With revTPSS, we obtain for rhombohedral RuCuAl2 (space group R3m) a DOS near E_F (about ±0.2 eV) of 0.524 states/eV per atom.
Calculations on trigonal ReWSe3Te (space group P3m1) with rVV10 yield a lowest zone-centre optic mode frequency (negative when imaginary) of 19.20 cm-1.
With rVV10, we obtain for Li2TeIBr5 (space group Cm) (+2% uniaxial strain along [100], other dimensions held) an E_strained − E_unstrained of 1.366 meV/atom and a uniaxial tensile stress (negative in compression) of 0.728 GPa.
Calculations on triclinic Co3Pt6Ni2Pd (space group P-1) with r2SCAN yield a mean atomic volume of 13.8 Å^3/atom.
Calculations on tetragonal B4P2AsSb (space group P-4m2) with r2SCAN yield a CBM effective mass of 0.30 mₑ.
With r2SCAN, we obtain for cubic Cd2Si (space group Fm-3m) (remark: without LO-TO splitting) a maximum zone-center phonon frequency (no LO-TO splitting) of 177 cm-1.
With EAM (force field), we obtain for hexagonal close-packed Ru (uniaxially strained by +1.5% along [11-20]) a mean atomic volume of 13.9 Å^3/atom. Measurements on unstrained Ru (P63/mmc) find a volume of 13.55 Å³/atom (diffraction).
With Stillinger-Weber (force field), we obtain for rhombohedral Cd4HgSe5 (space group R3m) (pressurized to 4 GPa) a mean atomic volume of 25.9 Å^3/atom.
With LDA, we obtain for rhombohedral LaZn (space group R-3m) a DOS near E_F (about ±0.4 eV) of 0.985 states/eV per atom.
Calculations on cubic PtMn (space group Pm-3m) with LDA (remark: not the ground state) yield a mean atomic volume of 14.1 Å^3/atom. Measurements on PtMn (P4/mmm) find a volume of 13.79 Å³/atom (diffraction).
With MACE-MPA-0 (machine-learned potential), we obtain for orthorhombic BaCaIrAgN (space group Imma) a bulk modulus B of 51 GPa.
Calculations on tetragonal VIr2Zn (space group P4/mmm) (ε_biax = -1% in the (001) plane) with HSE06 yield a computed bandgap of 0.00 eV.